Simulation summary

When Sr3Co2O5(OH)2·2H2O (No. 1) is calculated with r²SCAN+rVV10, the total magnetic moment per atom is 0.00 μ_B/atom.
We ran PBE on MnBi (P63/mmc) and found that its mean atomic volume is 23.2 Å^3/atom. Experiment gives MnBi (P63/mmc) a volume of 24.50 Å³/atom (diffraction).
We ran r²SCAN+U on Sr2FeRuO6 (P4/mbm) and found that its theoretical E_gap is 0.00 eV.
When YRhIn (No. 62) is calculated with r2SCAN, the compression modulus is 106 GPa.
We ran r²SCAN+rVV10 on ZnBeGe2N4 (No. 111) and found that its total magnetic moment per atom is 0.00 μ_B/atom.
We ran r2SCAN on NaTaWS4 (Pmma) and found that its G-modulus is 39.5 GPa and its Young's modulus is 98 GPa.
When ordered Ga2Se0.5S2.5 (No. 25) (gap: HSE06, wavelength: 589, thickness: 500) is calculated with an independent-particle absorption spectrum (r²SCAN+rVV10, shifted to HSE06's gap), the theoretical absorption onset relative to the band gap is 0.78 eV, the n(589 nm) is 2.55 and the birefringence at 589 nm is 0.078.
When Mg(HF2)2 (No. 125) is calculated with r²SCAN+rVV10, the theoretical smallest direct band-gap energy Eg,dir is 8.61 eV.